First-principles data

Formula  Symmetry  Case  Theory  Remark  Result  expt.
(1 1 0)-oriented cubic Y2CuGa surface  Fm-3m  9.9 Å film  mBEEF  -  vacuum work function 3.6 eV  -
rhombohedral Na2PdCl6  R-3  freestanding sheet, 1 layer  PBEsol  -  ionisation energy 7.8 eV  -
tetragonal NbIr2  I4_1/amd  -  N12  -  near-Fermi-level density of states (DOS, window half-width ≈ 0.4 eV) 0.634 states/eV per atom  -
Ba4InO  -  (001)-oriented slab, about 9 Å thick (on the ordered crystal's own axes), with Sr for the outermost Ba  PBEsol  -  near-Fermi-level density of states (DOS, window half-width ≈ 0.2 eV) 1.008 states/eV per atom  -
monoclinic Hf7TiC8  C2/m  Nb on the Hf site (site 4 of 4), 1 in 14  PBEsol  -  substitution energy E_sub 0.4 eV  -
tetragonal SrNi4P2  P4_2/mnm  -  r2SCAN  -  enthalpy of formation -0.6 eV/atom  -
orthorhombic Sr3SeTe2  Immm  -  SevenNet-0 (machine-learned potential)  -  volume per atom 36 A^3/atom  -
tetragonal NbRu3Co2Al4  P4mm  -  PBEsol  -  volume per atom 13 A^3/atom  -
monoclinic ScGa3Al3N7  Cm  neutral H in an interstitial position, 42-atom cell  PBEsol  -  theoretical widest band gap in the vicinity of the Fermi level 2.631 eV; theoretical energy gap between occupied and unoccupied states 0.000 eV  -
InSnI3  C2/m  (110) surface, 4.3 Å film  HSE06  -  theoretical direct gap Eg,dir 3.206 eV  -
monoclinic InSb3S6  P2_1/m  -  HSE06+D3(BJ)  -  theoretical direct gap Eg,dir 1.346 eV  -
tetragonal RuIr2NiAl4  P4mm  -  MS-PBEl  -  near-Fermi-level density of states (DOS, window half-width ≈ 0.4 eV) 0.245 states/eV per atom  -
monoclinic Hf3Si3N8  C2  Ge on the Si site (site 2 of 2), 1 in 6  PBEsol  -  substitution energy E_sub 1.7 eV  -
(1 1 0)-oriented orthorhombic Ti2ZnGe3 surface  Amm2  7.7 Å film  BEEF-vdW  -  vacuum work function 4.4 eV  -
hexagonal MgV4AlC2  P-6m2  -  r2SCAN  -  enthalpy of formation -0.5 eV/atom  -
(1 0 0)-oriented monoclinic HfNb2Sn surface  P2_1/m  8.5 Å film  PBEsol  -  near-Fermi-level density of states (DOS, window half-width ≈ 0.2 eV) 0.892 states/eV per atom  -
monoclinic Cd4HgSeTe4  Cm  Ga on the Cd site (site 4 of 4), 1 in 12  HSE06  -  theoretical widest band gap in the vicinity of the Fermi level 0.551 eV; theoretical energy gap between occupied and unoccupied states 0.000 eV  -
W5Mo4  -  (100)-oriented slab, about 9 Å thick, with Co for the outermost W  PBEsol  -  average nearest-neighbor distance ⟨dNN⟩ 2.544 angstrom; thickness between the outermost atoms 7.428 angstrom; first-neighbor distance from a substitutional site to the film's host atoms 2.434 angstrom  -
CsCl-type YbZn  -  Au on the Zn site, 1 in 16  r2SCAN  doubtful  average bond length at the dopant site (8 nearest neighbors) 3.056 angstrom; relative variation of the volume per atom 0.068 %  -
orthorhombic In3AlAs3Sb  Pmm2  S on the Sb site, 1 in 4  vdW-DF2  doubtful: it includes the strain energy of another functional's geometry  substitution energy E_sub -1.0 eV  -
Ir4CuGa3  I4/mmm  (100) surface, 10.6 Å film  PBEsol  -  near-Fermi-level density of states (DOS, window half-width ≈ 0.2 eV) 0.569 states/eV per atom  -
wolframite-type MgMoO4  -  Si on the Mg site, 25% Si  PBEsol  doubtful: the cells may be in different spin or electronic states, so their differences needn't come from the stated change  theoretical widest band gap in the vicinity of the Fermi level 2.328 eV; theoretical energy gap between occupied and unoccupied states 0.000 eV  undoped MgMoO4 (C2/m): band gap 4.97 eV (single crystal, optical absorption edge)
(1 1 0)-oriented tetragonal YZr4Ru5 surface  P4/mmm  9.2 Å film  MACE-MPA-0 (machine-learned potential)  -  surface energy σ 1.8 J/m2  -
B2 VRu  Pm-3m  Re on the vanadium site, 1 in 16  TM  doubtful: it includes the strain energy of another functional's geometry  substitution energy E_sub 1.1 eV  -
orthorhombic Rb4Zn2PbSn  Amm2  -  HSE06  -  theoretical widest band gap in the vicinity of the Fermi level 0.863 eV; theoretical energy gap between occupied and unoccupied states 0.863 eV  -
monoclinic Nb4Ru5Ni  C2/m  -  PET-OMat-S (machine-learned potential)  -  wavenumber of the lowest-lying optical phonon at the Brillouin zone centre (negative if imaginary) 77.34 cm^-1  -
Pd5Al2  C2/c  Ag substituting for Pd (12-fold site), 1 in 20  r2SCAN  -  substitution energy E_sub 0.7 eV  -
(1 0 0)-oriented orthorhombic TiNbMoCo surface  Imm2  6.4 Å film  r2SCAN  -  vacuum work function 3.9 eV  -
MgLa2TiO6  P21/c  Si substituting for O (site 3 of 3), 1 in 24  r²SCAN+D3(BJ)  -  total magnetization of the cell 2 μ_B; maximum atom-resolved spin moment 0.615 μ_B  -
tetragonal ZrHfO4  I4_1/a  -  PBEsol  -  G_Hill 76.01 GPa; VRH Young's modulus 202.2 GPa; elastic constant C11 487.7 GPa; elastic constant C12 132.5 GPa; elastic constant C13 67.89 GPa; elastic constant C33 324.1 GPa  -
orthorhombic Sr4PSe2  Cmcm  S on the P site, 1 in 6  PET-OMAD-S (machine-learned potential)  -  substitution energy E_sub -1.1 eV  -
HfNAt  -  O on the N site in a sheet, 1 in 8  PBEsol  doubtful  total magnetization of the cell 0.333 μ_B; maximum atom-resolved spin moment 0.020 μ_B  -